First-principles data

SCAN+rVV10 gives AuCdCuZn [F-43m] (remark: doubtful: it includes the strain energy of another functional's geometry) a formation energy of -0.10 eV per atom.
DFT (LDA) gives HfS2 [C2/m] a volume of 20.9 Å³ per atom.
PET-OMAD-S (machine-learned potential) predicts that BaSrRh4Ge2As2 [Amm2] has a volume of 19.8 Å³ per atom.
DFT (LDA) gives CsRb3S2 [P-4m2] a hole mass (harmonic mean over directions) of 2.165 m_e.
SevenNet-l3i5 (machine-learned potential) predicts that Ba2SrIn4O9 [R32] has a shear modulus (Hill average) of 40.08 GPa, a Young's modulus (Hill average) of 106.6 GPa, an elastic constant C11 of 181.7 GPa, an elastic constant C12 of 86.47 GPa, an elastic constant C13 of 52.04 GPa and an elastic constant C33 of 199.0 GPa.
rSCAN predicts that SrCrF6 [P312] (remark: doubtful) has an electron effective mass of 5.85 electron masses.
rVV10 predicts that Sn2Pt2S4Te3Se [Cm] has a bulk modulus of 37 GPa.
DFT-PBEsol gives PrTeF [P4/nmm] a density of 7.354 g/cm³, a mean distance to the nearest neighbour of 2.758 Å, a lattice constant a of 4.141 Å, a lattice constant c of 7.570 Å and a mean distance from the Te site to its 13 nearest neighbours of 3.403 Å.
DFT-HSE06 gives V4NiPd [Cmmm] (-3% isotropic strain within the (001) plane) a lowest optical phonon at the zone centre (negative if imaginary) of 105.0 cm⁻¹.
PET-OMat-S+D3(BJ) (machine-learned potential) predicts that LiYCl4 [C2/m] (uniaxially strained by +2% along [010], zero transverse strain) has a lowest optical phonon at the zone centre (negative if imaginary) of 72.95 cm⁻¹.
DFT-PBEsol gives rhombohedral perovskite LaCrO3 (remark: not the ground state) a formation energy of -2.82 eV per atom. As measured, LaCrO3 (Pnma) has a formation enthalpy of -1536 kJ/mol (298.15 K, from solid-state cell emf measured at 875-1175 K).
r2SCAN+D4+SOC predicts that FrLi3S2 [P-3m1] (-1% isotropic strain within the (10-10) plane) has a volume of 32.5 Å³ per atom.
DFT-PBEsol predicts that CsSrCO3F [P-6m2] (+1.5% biaxial strain in the (11-20) plane, other dimensions held) has a calculated smallest direct gap of 4.285 eV.
DFT-r2SCAN predicts that MgPb2S2Se [I4/mmm] (at 8 GPa) has a lowest optical phonon at the zone centre (negative if imaginary) of 37.59 cm⁻¹.
DFT-PBEsol predicts that SrCuGe [P63/mmc] has a resistivity from phonons at 300 K (in the basal plane) of 20.55 μΩ cm, a resistivity from phonons at 300 K (along c) of 333.9 μΩ cm, an electron-phonon coupling constant λ of 0.458 and an electrons' mean free path at 300 K of 5.160 nm.
WC gives SrMnGe [P4/nmm] (uniaxially strained by -1% along [001]) a calculated band gap of 0.00 eV.
DFT-r2SCAN predicts that Y3RuZn2 [P4/mmm] has a density of 6.378 g/cm³, a mean distance to the nearest neighbour of 3.012 Å, a lattice constant a of 3.500 Å, a lattice constant c of 10.59 Å and a mean distance from the Zn site to its 14 nearest neighbours of 3.269 Å.
DFT (LDA) gives MgGeP2O8 [C2/m] (uniaxially strained by +2% along [001]) an energy relative to the unstrained cell of 1.488 meV/atom and a uniaxial stress, positive in tension of 2.292 GPa.
BLYP predicts that FeMn4Ni4 [I4/mmm] (remark: not the ground state; doubtful: it includes the strain energy of another functional's geometry) has a formation energy of 0.09 eV per atom.
DFT-HSE06 predicts that SnGe2Si5 [P-42m] (uniaxially strained by -1% along [001]) has a calculated band gap of 0.63 eV.
rVV10 gives SnTe2 [I4/mmm] a volume of 33.4 Å³ per atom.
r2SCAN+rVV10 gives PbSnO3 [C2/m] a volume of 14.8 Å³ per atom. As measured, PbSnO3 (Fd-3m) has a volume of 15.39 Å³/atom (diffraction).
SOGGA11-X gives Ba2InO3Br [P4/nmm] (-1% isotropic strain within the (001) plane) a calculated band gap of 5.33 eV.
DFT-r2SCAN gives AgMg2GaO4 [I-42m] a volume of 12.6 Å³ per atom.